We ran PBE+D4 on CdZnSe2 (P3m1) and found that its formation energy is -0.59 eV/atom.

We ran DFT (PBEsol) on RbBSe3 (P21/c) ((100) biaxial strain, ε = -0.8%) and found that its hole mass (harmonic mean over directions) is 0.983 m_e, its energy relative to the unstrained cell is 0.671 meV/atom and its mean in-plane stress, positive in tension is -0.342 GPa.

When cubic NaGeI3 is calculated with DFT (PBEsol), the volume is 38.1 Å³/atom.

We ran rev-vdW-DF2 on a two-dimensional (2D) nanosheet of ordered Sn0.5Ge0.5Se0.25Te0.75 (both in-plane lattice constants changed by +0.8%) (remark: doubtful) and found that its electron affinity is 3.83 eV.

When anatase TiO2 (I41/amd) is calculated with DFT (PBEsol), the calculated band gap is 2.08 eV. In the lab, it shows a band gap of 3.2 eV (anatase, bulk).

We ran DFT (PBEsol) on ordered In0.6Al0.4P (I-4m2) and found that its volume is 23.3 Å³/atom.

We ran DFT-LDA on ordered InCl0.25I0.75 (P3m1) and found that its formation energy is -0.73 eV/atom.

We ran DFT (PBEsol) on the calcium zirconium oxide CaZrO3 (P4mm) and found that its static dielectric constant is 39.9. Experimentally, CaZrO3 (perovskite, Pnma) has a static permittivity of 28 (ceramic, approximate).

We ran DFT (PBEsol) on CoZnO2 (P3m1) (remark: doubtful) and found that its density of states within about 0.4 eV of the Fermi level is 0.549 states/eV per atom and its spin polarisation near the Fermi level is -70.45 %.

When the potassium cadmium phosphide KCd4P3 (R-3m) ((0001) biaxial strain, ε = -3%) is calculated with PET-OMAD-S (machine-learned potential) (remark: without LO-TO splitting), the highest zone-center phonon is 298 cm-1.

We ran PBE0 on SbGaS2Te (Imm2) and found that its calculated band gap is 1.00 eV.

When CsCl-type CsAu (-2.4% [001] uniaxial strain) is calculated with DFT (PBE), the calculated band gap is 1.04 eV. In the lab, unstrained CsAu (Pm-3m) shows an optical gap of 2.6 eV (optical absorption).

We ran DFT (PBEsol) on a two-dimensional (2D) nanosheet of WSeTe (both in-plane lattice constants changed by -2.4%) and found that its energy relative to the unstrained cell is 16.27 meV/atom and its mean in-plane stress, positive in tension is -3.344 N/m.

When intermetallic Mn2Fe3Pt4Ni3 (Amm2) (+3% [001] uniaxial strain) is calculated with rSCAN, the calculated band gap is 0.00 eV.

We ran r2SCAN meta-GGA on the tungsten niobium oxide W3NbO8 (P2/m) (lattice parameters set to Ti3NbO8 values) and found that its density of states within about 0.4 eV of the Fermi level is 0.536 states/eV per atom.

When VN (Fm-3m) (on the lattice of NbN) is calculated with DFT (PBE), the density of states within about 0.2 eV of the Fermi level is 1.306 states/eV per atom, the mean Fermi velocity is 2.677 10⁵ m/s, the spin polarisation near the Fermi level is 56.75 % and the largest spin moment on one atom is 1.089 μB.

When the zinc tin nitride ZnSnN2 (R3m) ((0001) biaxial strain, ε = -1%) is calculated with PET-OMAD-S (machine-learned potential), the energy relative to the unstrained cell is 2.665 meV/atom and the mean in-plane stress, positive in tension is -3.180 GPa.

When ordered Al0.5Ga1.5O3 (R3) ((0001) biaxial strain, ε = -1.5%) is calculated with DFT (PBE), the lattice constant a is 4.926 Å, the lattice constant c is 13.64 Å, the density is 5.772 g/cm³, the mean distance to the nearest neighbour is 1.911 Å, the shortest distance from O to its first shell of neighbours is 1.881 Å and the longest distance from O to its first shell of neighbours is 2.115 Å.

When ordered CsCl0.6Br0.4 (Cmmm) is calculated with vdW-DF-cx, the lowest optical phonon at the zone centre (negative if imaginary) is 30.17 cm⁻¹.

We ran MACE-MPA-0 (machine-learned potential) on Pd6GeSi2 (P-62m) ((0001) biaxial strain, ε = +1%) and found that its volume is 14.8 Å³/atom.

When intermetallic IrAl (Pm-3m) (lattice parameters set to NiAl values) is calculated with CHGNet 0.3.0 (machine-learned potential), the bulk modulus is 478 GPa.

When ordered Mg0.5Zn0.5O (C2/m) is calculated with rigid-ion Morse (force field), the volume is 9.3 Å³/atom.

We ran PET-OMat-S (machine-learned potential) on the tantalum carbide TaC (P63/mmc) (input structure: wurtzite (B4)) and found that its formation energy is -0.46 eV/atom. Experiment gives TaC (cubic face-centered, Fm-3m) a formation enthalpy of -0.737 eV/atom.

We ran r²SCAN+rVV10 on germanane (GeH) (P-3m1) and found that its calculated band gap is 1.27 eV.